Computed values

1. SiO2 (P21/c), -0.75% biaxial strain in the (100) plane: DD-r2SCANH computed minimum direct band gap 10.58 eV [observed: unstrained SiO2 (P42/mnm): optical gap = 8.75 eV (single crystal, 290 K, optical absorption threshold)]
2. tetragonal Cs2PoBrCl5 (I4mm), +2% biaxial strain in the (100) plane: HSE06 hybrid DFT computed minimum direct band gap 4.160 eV